DFT results

DD-r2SCANH with spin-orbit coupling gives K2SrTa2O7 in I4/mmm, #139 a calculated band gap Eg of 4.79 eV. In the lab, it shows an optical gap of 3.8 eV (roughly, at an unstated temperature, by diffuse reflectance, on a powder). r²SCAN predicts that Tm4Co2Cd3 in P2/m, #10 (remark: 4f moments left out; the magnetic order is undecided) has a total magnetic moment per atom of 0.15 μB per atom. r²SCAN predicts that the (10-10) surface of Pd2BiTe in P-6m2 has an E_surf of 0.62 J/m^2. HSE06 with spin-orbit coupling where it matters, averaged at 300 K, over all directions predicts that GaAlSb2 in R3m, #160 has a direction-averaged hole mass from HSE06 of 0.34 m0. r²SCAN predicts that RbGd2Se6 in Immm, #71 has a rigidity modulus of 13 GPa and a Young's modulus (Y) of 35 GPa. r²SCAN gives the (1 0 3) Ca2Pt3Sn5 surface in Pnma, #62 a work function of 3.88 eV. DD-RSH-CAM with spin-orbit coupling predicts that AgHg2AlS4 in I-42m, #121 has a calculated bandgap difference (lowest direct − fundamental, DD-RSH-CAM) of 0.03 eV. HSE06 predicts that La2MgMoO6 in P-1, #2 has a calculated direct band gap of 1.83 eV. r²SCAN predicts that the (1 0 0) tetragonal spinel LiZnNbO4 surface has an E_vac − E_VBM of 6.33 eV. r2SCAN+rVV10 predicts that the (01-11) Y2O2Se surface in P-3m1, #164 has an EA (semi-local DFT) of 2.60 eV and an ionization energy (IE) calculated with a semilocal XC functional of 5.14 eV. HSE06 predicts that Ca3V4O13 in C2/c, #15 has a calculated direct band gap of 4.66 eV. r²SCAN gives NaMg4Pd5 in P4/mmm a formation energy from the elements of -0.60 eV atom⁻¹. r2SCAN+rVV10 predicts that TlSb(PO4)2 in P-3, #147 has a rigidity modulus of 32 GPa and a Young's modulus (Y) of 75 GPa. NEVPT2 predicts that monoclinic wolframite ScNbO4 has an energy of the ⁴T2 crystal-field band of trivalent chromium of 1.805 eV and a Cr(III) ⁴T1(F) vertical excitation energy of 2.82 eV. r²SCAN gives thorutite (ThTi2O6) a theoretical density of 6.07 g/cm³, an E_hull (compound itself excluded from the hull) of 0 meV atom⁻¹ and a cohesive energy of 7.21 eV atom⁻¹. In the lab, ThTi2O6 (C2/m) shows a density of 6 g/cm³ (β, brannerite, single crystal, directly measured). r²SCAN predicts that Sr8Mn3N8 in C2/m, #12 has a bulk modulus B of 64 GPa.